Computed values

## ZrNb7 (space group Im-3m)
isotropic Eliashberg theory in PBEsol results
superconducting critical temperature T_c from the isotropic Eliashberg equations: 16.7 K

## Cu2CdPtO4 (space group Cmmm)
r2SCAN+U results
magnetization M: 0.00 Bohr magnetons per atom

## Bi2O3 (space group I-43m)
DFT-r2SCAN results
V/N: 17.4 Å³ per atom
expt.: Bi2O3 (P-421c): volume 16.88 Å³/atom (diffraction)

## Nb2ON2F (space group P-1)
DFT-r2SCAN results
width of the energy window where the principal components of Re ε differ in sign: 0.14 eV
C*_ab: 9
CIELAB L*: 49
a* value: 3
yellowness (b*): -8
minimum plasma energy over polarizations: 1.34 eV

## Cs2HgPdF6 (space group Fm-3m)
DFT-r2SCAN results
V/N: 18.0 Å³ per atom

## Cs2Te3 (space group Cmc21), temperature: 300
DFT-HSE06 results
maximum directional lattice thermal conductivity κ_lat at room temperature (BTE with HSE06 force constants): 0.30 W/(m·K)
average lattice thermal conductivity without isotope scattering at room temperature from the Boltzmann transport equation using HSE06: 0.26 W/(m·K)
fraction of the scattering of heat-carrying phonons arising from four-phonon (4ph) processes in an HSE06 Boltzmann transport calculation at room temperature: 16.3 %
MFP below which phonons contribute 50% of κ_lat at room temperature (HSE06, BTE): 7.3 nm
κ_L along a at room temperature (HSE06, BTE): 0.30 W/(m·K)
bb component of the lattice thermal conductivity tensor at room temperature (BTE with HSE06 force constants): 0.24 W/(m·K)

## Au2TlSb (space group Pmc21)
DFT-r2SCAN results
remark: with spin-orbit coupling
E_hull (compound itself excluded from the hull): 37 meV atom⁻¹

## Bi2GeO5 (space group Cmc21)
DFT-PBEsol results
K_0: 73 GPa